compound & symmetry & system & theory & atomic volume [A^3/atom] & lab value \\
\hline
InAlP2 & P-4m2 & +1% uniaxial strain along [001] & r2SCAN+rVV10 & 22.8 & - \\
BaTe₂ & I4/mcm & +2% isotropic strain within the (001) plane & r2SCAN & 40.5 & - \\
Ga₂AlPSb₂ & P3m1 & +1.5% isotropic strain within the (0001) plane & r2SCAN & 26.8 & - \\
LaTaO₄ & I-4m2 & - & PBEsol & 16.0 & LaTaO4 (Cmc21): volume 13.70 Å³/atom (diffraction) \\
awaruite (Ni₃Fe) & - & -3% isotropic strain within the (001) plane & PBE & 10.8 & unstrained Ni3Fe (Pm-3m): volume 11.14 Å³/atom (diffraction) \\
Ge₃HfO₈ & Immm & uniaxial strain ε = +1.5% along [010] & PET-MAD-S 1.6 (machine-learned potential) & 10.3 & - \\
GaBP2 & R3m & - & SevenNet-0 (machine-learned potential) & 15.6 & - \\
RbKCl2 & P4/mmm & - & r2SCAN & 33.9 & - \\
BaVGe₃O₉ & P-6c2 & - & PBE+U & 15.0 & - \\
ZrNI & R-3m & -0.5% biaxial strain in the (0001) plane & r2SCAN+rVV10 & 21.0 & - \\
Hf₃TiO₈ & Immm & uniaxial strain ε = -1.5% along [100] & PET-OMat-S (machine-learned potential) & 12.1 & - \\
KTeSeO6 & Imma & - & PBE & 14.4 & - \\
Ge₇C & Cm & - & PBE+D3 & 20.6 & - \\
YGa₂ & P6/mmm & uniaxial strain ε = +1.5% along [0001] & LDA & 19.8 & unstrained YGa2 (P6/mmm): volume 21.10 Å³/atom (diffraction) \\
Sc₃Ga₂N₅ & C2/m & - & PBEsol & 10.5 & - \\
CsCl-type MnHg & Pm-3m & - & RPBE & 18.9 & volume 18.21 Å³/atom (diffraction) \\